formula  space group  system  method  result  measured
LaRu2GeSi  I4mm  -  r2SCAN  electron-phonon resistivity at 300 K 18.1 μΩ·cm  -
monoclinic cadmium thiocyanate  #12  -  r²SCAN+D4  magnetic moment 0.00 μB per atom  -
rhombohedral indium gallium zinc oxide  #160  -  r2SCAN  magnetic moment 0.00 μB per atom  -
rhombohedral ordered In0.25Al0.75Se  #160  -  an independent-particle absorption spectrum (r²SCAN+rVV10, shifted to HSE06's gap)  589 nm birefringence 0.068; n(589 nm) 2.76; calculated offset of the absorption edge above Eg 0.92 eV  -
tetragonal In2Se5  #87  -  HSE06  calculated minimum direct band gap 2.16 eV  -
AcAl2Si2  P-3m1  -  PBEsol  average volume per atom 22.5 Å³ per atom  -
tetragonal PbPd3  #139  -  anisotropic Eliashberg theory in r²SCAN  superconducting transition temperature from anisotropic Eliashberg theory with the r2SCAN functional 0.0 K  -
tetragonal zirconium nitride chloride  #129  -  r²SCAN, of the electrons alone, at long wavelengths  optical refractive index 2.351; optical birefringence 0.597  -
tetragonal BeLiP  #129  -  r2SCAN  conduction-band effective mass 0.34 m0  -
WCoP  Pnma  -  r2SCAN  average volume per atom 11.9 Å³ per atom  -
orthorhombic BiBaO2I  #63  -  r2SCAN  αV KT (r2SCAN, 300 K) 1.71 MPa/K; adiabatic compression heating coefficient at 300 K calculated with the r²SCAN functional 10.9 K/GPa  -
CdZnSe2  P3m1  start: r²SCAN  GW (G₀W₀@r²SCAN)  calculated band gap 1.89 eV  CdZnSe2 (alloy, F-43m): band gap = 2.1 eV (experimental value quoted from Adachi's 2009 compilation)
NiBi6Cl  C2/m  -  r²SCAN+rVV10  mass density 9.02 g cm⁻³; formation energy ΔEcp relative to the most competing phases 61 meV per atom; cohesive energy per atom 2.84 eV/atom; total density of states (TDOS) at EF 0.27 per eV per atom  -
CsPb2Nb3O10  Pmc21  -  r2SCAN  conduction-band effective mass 0.67 m0  -
trigonal YLiP2S6  #163  -  r²SCAN, of the electrons alone, at long wavelengths  optical birefringence 0.336; optical refractive index 2.207  -
monoclinic Li4Ge5O12  #15  -  r2SCAN  splitting between the top two valence bands at the VBM 0.03 eV; minimum CB to CB+1 separation ΔE_min around the CBM 1.09 eV; closest approach in energy of the top valence band to the next lower band around the VBM 0.00 eV; abs(Ec↑ − Ec↓) 0.00 eV; abs(Ev↑ − Ev↓) 0.00 eV  -